Fe2Cs6Ge5As7 (P3m1, #156)
functional: the learned potential PET-OMATPES, at its own relaxed structure and not DFT's
volume in a learned potential, at its own relaxed structure: 29.33 Å³ per atom
formation energy in a learned potential, at its own relaxed structures: -0.321 eV per atom
energy above rivals in a learned potential, at its own relaxed structures: 128 meV per atom

Sn5AlK (Cmc21, #36)
functional: GGA-PBE
energy of formation: -0.1 eV/atom

Pa2BaO6 (P63/mcm, #193)
functional: r²SCAN
net moment: 0.0 μB/atom

Li2Cd2Se3 (P-4m2), no spin
functional: r²SCAN
density: 4.66 g/cm³
cohesive energy: 2.87 eV/atom

Ti2RePd (P4/mmm)
functional: GGA-PBE
energy of formation: -0.6 eV/atom

LaAc3Fe4O12 (P42/nmc)
functional: r2SCAN linear response
magnon bandwidth by linear response: 108 meV
Curie-Weiss temperature by linear response: -860 K
magnon speed by linear response: 39.5 km/s

TlKTe2 (I4/mcm, #140)
functional: HSE
theoretical band gap: 0.7 eV

InSiSe3 (R-3)
functional: a fit to the RPA's screening (on r2SCAN's bands)
inverse range of the screening: 1.21 Å⁻¹

Pb3O2S (I4/mmm, #139)
functional: r²SCAN
energy of formation: -0.9 eV/atom

Dion–Jacobson rubidium lanthanum tantalate
functional: r2SCAN+rVV10
shear modulus: 36 GPa
Young's modulus: 94 GPa

PtBaKAs (Pnma, #62)
functional: r²SCAN
net moment: 0.0 μB/atom

TiZr2NaF11 (C2/m, #12)
functional: r²SCAN
density: 3.49 g/cm³

PbEuCa2O (P4/mmm, #123)
functional: r2SCAN+rVV10
shear modulus: 47.3 GPa
Young's modulus: 112 GPa

LaNa3Sb2 (P-3m1, #164)
functional: r2SCAN+rVV10
net moment: 0.0 μB/atom

VTa2B4C (P63/mmc, #194)
functional: r²SCAN
energy of formation: -0.7 eV/atom

RhLiSi2O6 (C2/c, #15)
functional: r²SCAN
net moment: 0.0 μB/atom

InScNa2Br6 (Cmc21, #36)
functional: HSE
theoretical least direct gap: 2.50 eV

Co2UB2 (I4/mmm, #139), without spin polarization
functional: r²SCAN
theoretical band gap: 0.0 eV

Ti2CH (Fd-3m, #227)
functional: r²SCAN
volume: 10 Å³/atom

BePt6B (Fm-3m, #225), without spin polarization
functional: r²SCAN
density: 14.15 g/cm³
cohesive energy: 5.14 eV/atom
states at Fermi level: 1.40 per eV per atom

molybdenum trioxide (P4/nmm, #129)
functional: r2SCAN+rVV10
energy of formation: -2.1 eV/atom
lab value: MoO3 (molybdite, Pnma): formation enthalpy = -745.2 kJ/mol (298 K)

cesium tetrabromocuprate (Pnma, #62)
functional: r²SCAN
density: 4.05 g/cm³
energy above competing phases: -10 meV/atom
cohesive energy: 2.89 eV/atom

BaGa2As2 (P21/c)
functional: r2SCAN+rVV10
energy of formation: -0.8 eV/atom

tetragonal spinel V2MnO4 (I41/amd, #141)
functional: r2SCAN+U+rVV10
largest atomic moment: 4.00 μB
magnetisation: 0.15 T
lead of parallel spins over the best other order: -29 meV per magnetic atom
lab value: V2MnO4 (Fd-3m): ordered moment = 4.2 μB (for Mn, roughly, at 5 K, by neutron diffraction, on a powder); V2MnO4 (spinel, Fd-3m): saturation moment per atom = 0.293 μB

Li2BeO2 (P3221)
functional: r²SCAN
density: 2.41 g/cm³
cohesive energy: 4.80 eV/atom

Mg2BaSb2 (P-3m1, #164)
functional: r2SCANh
net moment: 0.0 μB/atom

Li2RhF6 (P42/mnm)
functional: r²SCAN
volume: 11 Å³/atom
lab value: volume = 10.83 Å³/atom (diffraction)

BiLiSe2 (R-3m, #166)
functional: r2SCAN+D4
volume: 24 Å³/atom

BiK3Br3Cl3 (Pc, #7)
functional: r2SCAN+rVV10
density: 3.39 g/cm³
energy above competing phases: 21 meV/atom
cohesive energy: 3.09 eV/atom

ScNaPBr7 (P-1, #2)
functional: r2SCAN+rVV10
volume: 31 Å³/atom

RbNi2O4 (R-3m)
functional: r2SCAN+U
volume: 13 Å³/atom

RbClF2 (P4/mmm, #123)
functional: diffusion Monte Carlo on cohesion (with LDA's fixed nodes, against r2SCAN+rVV10)
correction by diffusion Monte Carlo to the cohesive energy: -0.17 eV per atom